| compound | symmetry | system | functional | remark | result | observed |
|---|---|---|---|---|---|---|
| CTiO4 | F-43m | - | DFT-r2SCAN | - | computed direct band gap 4.206 eV | - |
| Cr1 N5 Ti2 Zr2 | Immm, orthorhombic | - | PET-OMat-S (machine-learned potential) | - | mean atomic volume 10.7 Å^3/atom | - |
| Al1 Ga1 Lu2 O6 | Cm, monoclinic | - | SevenNet-0+D3(BJ) (machine-learned potential) | - | E<sub>f</sub> -3.02 eV atom⁻¹ | - |
| strontium dicarbide-II | C2/c, monoclinic | - | DFT-r2SCAN | - | minimum optical phonon frequency ω<sub>min</sub> at the Γ point (imaginary modes negative) 62.32 cm⁻¹ | - |
| vacancy-ordered double perovskite cesium hexachlorotitanate | - | P = 4 GPa | TPSS | doubtful | harmonic average of the effective mass of holes over crystal directions 1.524 m_e | - |
| CaCu5 | P6/mmm | - | DFT-PBE | - | mean atomic volume 15.3 Å^3/atom | - |
| Ba1 O2 S2 Sr1 Zn2 | Amm2, orthorhombic | -2.25% (001) biaxial strain | PET-OMat-S+D3(BJ) (machine-learned potential) | - | energy difference ΔE with respect to the unstrained lattice 8.040 meV/atom; average in-plane normal stress (+ tensile, − compressive) -3.251 GPa | - |
| Ta5 W3 | Im-3m, cubic | - | DFT-PBE | - | density of states within about 0.2 eV of the Fermi energy 0.939 states/eV per atom | - |
| InScB4N6 | P3m1 | - | MACE-MPA-0 (machine-learned potential) | - | E<sub>f</sub> -0.48 eV atom⁻¹ | - |
| Mo2 S3 Se1 | - | 2D sheet, uniaxial strain ε<sub>xx</sub> = -0.8%, x ∥ shortest lattice vector | DFT-PBEsol | - | resulting in-plane strain in the transverse direction 0.178 % | - |
| Ga1 In1 P2 | P3m1, trigonal | - | DFT-PBE | - | E<sub>f</sub> -0.29 eV atom⁻¹ | - |
| Ga4Al2P3Sb3 | Pmm2 | - | DFT-PBE | - | E<sub>f</sub> -0.26 eV atom⁻¹ | - |
| O6 Sn1 Sr2 Ti1 | P4/mmm, tetragonal | - | DFT-r2SCAN | - | computed direct band gap 2.782 eV | - |
| rock-salt lead(II) telluride | - | - | DFT-PBEsol | - | arithmetic mean of the Voigt and Reuss shear moduli 27.66 GPa; polycrystalline Young's modulus (Hill) 68.94 GPa; single-crystal elastic constant C11 127.5 GPa; single-crystal elastic constant C12 4.07 GPa; single-crystal elastic constant C44 15.07 GPa | shear modulus 22 GPa (cubic, polycrystal, 293 K, isotropic average from single-crystal data), Young's modulus 56 GPa (cubic, polycrystal, 293 K, isotropic average from single-crystal data), C11 105.3 GPa (rock salt, 300 K), C12 8 GPa (cubic), C44 13 GPa (302 K, ultrasonic pulse-echo) |
| Cl1 I1 Tl2 | - | 2D sheet, ε<sub>biax</sub> = +3% in plane | DFT-PBE | doubtful | electron affinity (EA) 2.87 eV | - |
| Ca2 La1 O6 V1 | P2<sub>1</sub>/c, monoclinic | - | PBE+U | - | mean atomic volume 13.5 Å^3/atom | - |
| MgV2O6 | C2/m | - | DFT-PBEsol | - | a 9.876 Å; lattice parameter b 3.464 Å; cell parameter along the c axis 6.998 Å; volumetric mass density 3.114 g/cm³; mean nearest-neighbor separation 1.736 Å; interaxial angle β in the conventional cell 98.15 deg | a = 9.279, b = 3.502, c = 6.731 Å (powder, X-ray diffraction, on the paper's own axes) |
| Mo1 Ni1 Ru2 | P2/m, monoclinic | - | PET-OMat-S (machine-learned potential) | without LO-TO splitting | highest phonon wavenumber at q = 0 (without LO–TO splitting) 264 cm⁻¹ | - |
| L10 AuCu | P4/mmm | - | DFT-PBEsol | - | density of states within about 0.2 eV of the Fermi energy 0.317 states/eV per atom; average Fermi velocity 10.27 10⁵ m/s | - |
| NiHg4 | Im-3m | at 4.5 GPa | DFT-r2SCAN | - | a 5.984 Å; volumetric mass density 13.35 g/cm³; mean nearest-neighbor separation 2.591 Å; shortest bond length from Ni to its first coordination sphere 2.591 Å; maximum distance from Ni to its first-shell neighbors 2.591 Å; volumetric change -5.517 % | NiHg4 (bcc, Im-3m) at ambient pressure: a = 6.016 Å |
| Ga3 In1 O6 | Cm, monoclinic | -3% (010) biaxial strain | B3LYP | - | computed band-gap energy 3.86 eV | In0.5Ga1.5O3 (alloy, monoclinic beta-Ga2O3 type (dominant), C2/m): band gap 4.55 eV (film) |
| zinc-blende ZnTe | - | - | DFT-PBE | doubtful | static dielectric constant ε<sub>0</sub> 12.1 | static permittivity 10.4 (cubic, 300 K) |
| Nb1 Pt1 S4 | - | 2D sheet | GFN1-xTB (tight binding) | doubtful: the average over energy may be far from the value at the Fermi level itself, and can even change the other way | density of states within about 0.2 eV of the Fermi energy 0.767 states/eV per atom | - |
| Sr2PtSO6 | I4/m | - | DFT-PBE | - | harmonic average of the effective mass of holes over crystal directions 1.770 m_e; arithmetic mean of the Voigt and Reuss shear moduli 42.61 GPa; polycrystalline Young's modulus (Hill) 114.9 GPa; single-crystal elastic constant C11 238.3 GPa; single-crystal elastic constant C12 87.49 GPa | - |
| B3 C3 Ho3 Ni2 | P6<sub>3</sub>/m, hexagonal | - | DFT-PBE | - | a 8.214 Å; cell parameter along the c axis 4.902 Å | - |
| BiTeCl (bismuth telluride chloride) | P6<sub>3</sub>mc, hexagonal | +3% (0001) biaxial strain | PBE+D3(BJ) | - | energy difference ΔE with respect to the unstrained lattice 8.620 meV/atom; average in-plane normal stress (+ tensile, − compressive) 1.392 GPa | - |
| SrTiO<sub>3</sub> (STO) | P4mm, tetragonal | - | GW (G0W0 from PBE) | - | computed direct band gap 3.811 eV | SrTiO3 (Pm-3m): smallest direct gap 3.74 eV (photoelectrolysis quantum efficiency) |
| Ga1 In1 N2 | R-3m, rhombohedral | at the lattice parameters of InAlN<sub>2</sub> | PET-OMat-S (machine-learned potential) | without LO-TO splitting | highest phonon wavenumber at q = 0 (without LO–TO splitting) 585 cm⁻¹ | - |
| Ba1 O6 Sr1 Zr2 | Imm2, orthorhombic | P = 16 GPa | DFT-PBEsol | - | conduction-band effective mass 0.64 m_e | - |
| C1 N4 Si2 | P2<sub>1</sub>/m, monoclinic | - | GFN1-xTB (tight binding) | - | longitudinal wave speed c<sub>L</sub> in a polycrystal 11.21 km/s; shear sound speed (polycrystalline) 5.901 km/s; Debye temperature (elastic) 932.2 K | - |
| Cd1 Mg2 O4 Zn1 | P4/mmm, tetragonal | - | DFT-PBEsol | - | minimum optical phonon frequency ω<sub>min</sub> at the Γ point (imaginary modes negative) 111.2 cm⁻¹ | - |
| Cr1 K1 O8 W2 | C2/m, monoclinic | - | PBE+U | - | net magnetic moment μ 0.25 Bohr magnetons per atom | - |